r²SCAN predicts that cubic MoBaO3 has a V/N of 13.2 Å^3/atom.
PBE predicts that hexagonal VBaS3 (space group P63/mmc, #194) has a V/N of 22.4 Å^3/atom. As measured, it has a volume of 22.06 Å³/atom (diffraction).
PET-OMAD-S (machine-learned potential) gives CuAu-ordered GaP0.5As0.5 a V/N of 21.4 Å^3/atom.
optB88-vdW gives Al2ScYN4 (space group P2/m, #10) (biaxial ε_∥ = -0.5%, (001) plane) a V/N of 10.7 Å^3/atom.
PBEsol predicts that GaIn3N3As (space group Pm, #6) (uniaxially strained by -3.6% along [100]) has a V/N of 16.8 Å^3/atom.
PBEsol predicts that SnTiPb2O6 (space group P4mm, #99) (uniaxially strained by +0.5% along [001]) has a V/N of 13.1 Å^3/atom.
SevenNet-l3i5 (machine-learned potential) gives WTiO5 (space group Pmn21, #31) a V/N of 13.6 Å^3/atom.
PBE predicts that Ni7IrGe2Si6 (space group Pm, #6) has a V/N of 12.9 Å^3/atom.
LDA gives ordered GaTe0.5Se0.5 (space group P-6m2, #187) (P = 8 GPa) a V/N of 22.7 Å^3/atom.
PBE predicts that AlGa3N3Sb (space group P3m1, #156) has a V/N of 15.8 Å^3/atom.
PBEsol gives AlGa2N3 (space group P3m1, #156) (P = 12 GPa) a V/N of 10.5 Å^3/atom.
MACE-MPA-0 (machine-learned potential) predicts that AuPd (space group Imma, #74) has a V/N of 16.7 Å^3/atom.
SevenNet-0 (machine-learned potential) gives LuF3 (space group P-3m1, #164) (uniaxially strained by -1.2% along [0001]) a V/N of 13.6 Å^3/atom.
EAM (force field) gives FeCoPtNi5 (space group P4/mmm) (-2.4% uniaxial strain along [110]) a V/N of 11.2 Å^3/atom.
WC predicts that WCoP (space group Pnma, #62) has a V/N of 12.0 Å^3/atom.
PBE gives ZnLiB2 (space group P-6m2, #187) (P = 2 GPa) a V/N of 10.2 Å^3/atom.
PBE predicts that westerveldite (FeAs) (P = 10 GPa) has a V/N of 12.7 Å^3/atom. In experiments on FeAs (Pnma) at ambient pressure, the volume is 13.81 Å³/atom (diffraction).
GFN1-xTB (tight binding) gives NbTi7C4 (space group R3m, #160) (biaxial ε_∥ = +1.2%, (10-10) plane) a V/N of 12.1 Å^3/atom.
rev-vdW-DF2 gives paraelectric SbSI a V/N of 29.7 Å^3/atom. Experimentally, it has a volume of 29.49 Å³/atom (diffraction).
MACE-MPA-0 (machine-learned potential) predicts that TiZr2SiO8 (space group I-4m2, #119) (biaxial ε_∥ = -2%, (001) plane) has a V/N of 11.8 Å^3/atom.
EAM (force field) gives MoW2Zr (space group P2/m, #10) (P = 10 GPa) a V/N of 16.3 Å^3/atom.
PBEsol gives Ti3PbBa2O9 (space group P-3m1, #164) a V/N of 12.4 Å^3/atom.
LDA gives Sn2Ga (space group Fm-3m, #225) a V/N of 25.5 Å^3/atom.
PBE+D3(BJ) predicts that BiSb3Te6 (space group R3m, #160) (biaxial ε_∥ = +1%, (0001) plane) has a V/N of 32.3 Å^3/atom.